Simulation summary

GaSb doped with zinc (10^19.65 cm⁻³) and tellurium (10^17.55 cm⁻³) and annealed at 400 °C following growth at 525 °C in 10^−1 bar of hydrogen with anion share 1 | VASP (PBEsol with hybrid band edges) (remark: in holes, at the solubility limit) | common logarithm of the doping limit per cubic centimetre: 20.34
WS2:Sb ([Sb] = 10^18.5 cm⁻³, growth temperature 650 °C, anion share 0.3) | VASP (PBEsol with hybrid band edges) (remark: an upper limit) | log10 of the compensating charge concentration in cm⁻³: 12
inverse perovskite Ca3SnO(110) slab | r2SCAN | surface energy γ: 0.9 J m⁻²
SnS:Na ([Na] = 10^18.6 cm⁻³, growth temperature 300 °C, anion share 1) | HSE (33% exact exchange) | acceptor level above the valence band maximum: 0.00140 eV
cesium tin oxide (Cs2SnO2) (space group P-1, no. 2) | HSE06 | theoretical energy gap: 2.6 eV
cesium barium bromide (CsBaBr3) (space group R3c, no. 161) | r2SCAN+U ΔSCF | ΔE_Stokes(Eu²⁺): 0.29 eV | E_CBM − E(Eu²⁺ 5d): 0.83 eV
calcium platinum oxide (Ca2Pt3O8) (space group R-3m, no. 166), ion: Ca, by: vacancy | the learned potential PET-MAD (on structures that it relaxed and DFT didn't) | calcium vacancy migration energy Em (machine-learning interatomic potential): 1.49 eV | Em(V_Ca) for 3D percolation (MLIP): 1.49 eV
ZnO grown in a hydrogen ambient (10^0 bar, 1000 °C, anion share 0.83) with Li at a doping level of 10^15.3 cm⁻³ and given a post-growth anneal at 900 °C | HSE (33% exact exchange) with charged-cell correction (remark: hydrogen from H2 or its compound with the anion, whichever gives it the lower chemical potential) | acceptor level above the valence band maximum: 0.499 eV
Zr2Pt2In (space group P4/mbm) | r2SCAN | V/N: 20 Å³ per atom
CuAlO2–CuGaO2 alloy (50% CuGaO2) doped with Mg to 10^20.7 cm⁻³, grown at 1100 °C, anion share 0.8, copper share 1 and a hydrogen partial pressure of 10^−2 bar, with a post-growth anneal at 600 °C | Our DFT code (r2SCAN) (remark: hydrogen from H2 or its compound with the anion, whichever gives it the lower chemical potential; in holes, at the solubility limit) | common logarithm of the doping limit per cubic centimetre: 21.02
CuAlSiSe4 (space group I-4, no. 82) | r2SCAN+rVV10 | E_form: -0.6 eV per atom
CsIr2GaSi (space group I4mm) | PBE | net magnetization: 0.0 μ_B/atom
Zn3S2Cl2 (space group Pmmm, no. 47) | HSE06 | theoretical energy gap: 4.1 eV
LaRu2P2 (space group I4/mmm), (001) surface | RPBE | ΔE_N (RPBE): -0.60 eV | ΔE_O (RPBE): -1.91 eV | RPBE adsorption energy difference E_ads(N) − E_ads(O): 1.31 eV
defect stannite mercury thiogallate | HSE06+D3 | V/N: 22 Å³ per atom; vs expt.: HgGa2S4 (I-4): volume 22.21 Å³/atom (diffraction)
potassium zinc phosphide (KZnP) (space group P63/mmc, no. 194) | r2SCAN | net magnetization: 0.0 μ_B/atom
AlSbO4 (aluminum antimonate) (space group P-421m, no. 113) | HSE06 | theoretical energy gap: 3.7 eV
Si: silicon with 1 B and 2 Zn added, and 1 Si removed, in charge state +1, structure b2821b | Our DFT code (PBEsol) | total energy change from the initial state: -2.30 eV
Zr5Sn13O36 (space group P-1) | mBJ | theoretical TB-mBJ direct–fundamental bandgap difference ΔEg: 0.00 eV
intermetallic SrTh3Ni4 (space group Pmmn, no. 59) | r2SCAN+rVV10 | theoretical energy gap: 0.0 eV
potassium actinium molybdenum oxide (KAcMo2O8) (space group I-4, no. 82) | r2SCAN | net magnetization: 0.0 μ_B/atom
MoN2 (space group R3m) | r2SCAN+rVV10 | energy of cohesion: 4.89 eV per atom
SiO2 (silica) (space group C2/m, no. 12) | r2SCAN+rVV10 | E_form: -3.0 eV per atom; vs expt.: SiO2 (low-temperature quartz, P3121): formation enthalpy -911.5 kJ/mol (298 K)
C incorporated into Al5Ga31N36 | VASP (PBE+U) | energy level above the valence-band maximum (VBM): 0.9509 eV | emission energy: 2.22 eV | electron capture coefficient (radiative): 0.433 10⁻¹³ cm³/s